Computed values

With MACE-MPA-0 (machine-learned potential), we obtain for Pd3CoSe2Te2 (P3m1) a volume of 19.6 Å³ per atom.

With r²SCAN+rVV10, we obtain for NiSi2 (Fm-3m) a volume of 12.9 Å³ per atom. When it is measured, the volume is 13.17 Å³/atom (diffraction).

Calculations on WP (P-6m2, No. 187) with MACE-MPA-0 (machine-learned potential) yield a volume of 14.4 Å³ per atom. As measured, WP (Pnma) has a volume of 14.39 Å³/atom (diffraction).

Calculations on ScB3N4 (Pmm2, No. 25) with PBE+D3(BJ) yield a volume of 9.9 Å³ per atom.

With PBE, we obtain for Fe5ZnO8 (F-43m, No. 216) (under uniaxial strain of +2.4% in the [110] direction) a volume of 10.9 Å³ per atom.

With PBEsol, we obtain for CoNi3 (Cmmm, No. 65) ((001) biaxial strain, ε = -1%) a volume of 10.2 Å³ per atom.

With MACE-MPA-0 (machine-learned potential), we obtain for KAlZr2O6 (Amm2, No. 38) a volume of 19.0 Å³ per atom.

Calculations on rhombohedral Al4C3 (R-3m) (+1% uniaxial strain along [0001]) with MACE-MPA-0 (machine-learned potential) yield a volume of 11.7 Å³ per atom. When unstrained Al4C3 (R-3m) is measured, the volume is 11.42 Å³/atom (diffraction).

With r2SCAN, we obtain for CdHgTe2 (Cm, No. 8) a volume of 35.4 Å³ per atom.

Calculations on Zn2SSe (F-43m, No. 216) with PBE yield a volume of 21.7 Å³ per atom.

Calculations on TiSn3S6Se2 (Cm, No. 8) with PBEsol yield a volume of 23.1 Å³ per atom.

With LDA, we obtain for CdSn2ZnO4 (P4mm) a volume of 15.1 Å³ per atom.

With MACE-MPA-0 (machine-learned potential), we obtain for YGaAlN3 (Cm) a volume of 13.0 Å³ per atom.

With r2SCAN, we obtain for CdSn4S2Te3 (I4mm, No. 107) a volume of 29.0 Å³ per atom.

With PET-OMat-S (machine-learned potential), we obtain for HfTiC2O8 (I-4m2) (at 1.5 GPa) a volume of 9.0 Å³ per atom.

Calculations on Ga2AlP3 (Cm, No. 8) with SevenNet-0 (machine-learned potential) yield a volume of 20.9 Å³ per atom.

Calculations on TaO2 (Pa-3, No. 205) with r2SCAN yield a volume of 10.7 Å³ per atom. As measured, TaO2 (I41/a) has a volume of 11.31 Å³/atom (diffraction).

With PBE, we obtain for Ni3Cu3Sn2 (Amm2) a volume of 13.7 Å³ per atom.

Calculations on cubic CrN with PET-OMat-S (machine-learned potential) (remark: not the ground state) yield a volume of 8.8 Å³ per atom. In the lab, CrN (Fm-3m) shows a volume of 8.92 Å³/atom (diffraction).

Calculations on galena (PbS) (Fm-3m, No. 225) (geometry optimized from Pmmn) with PET-MAD-S 1.6 (machine-learned potential) yield a volume of 26.8 Å³ per atom. Experiment gives PbS (Fm-3m) a volume of 25.91 Å³/atom (150 K, diffraction).

With r2SCAN, we obtain for L12 LuAl3 (Pm-3m) a volume of 18.0 Å³ per atom.

With PBE, we obtain for InGa2P2As (I-4m2) a volume of 23.6 Å³ per atom.

With SCAN, we obtain for GaN a volume of 11.7 Å³ per atom. Experiment gives it a volume of 11.52 Å³/atom (diffraction).

Calculations on TlBiSe2 (R-3m, No. 166) ((0001) biaxial strain, ε = +1%) with r²SCAN+rVV10 yield a volume of 29.8 Å³ per atom.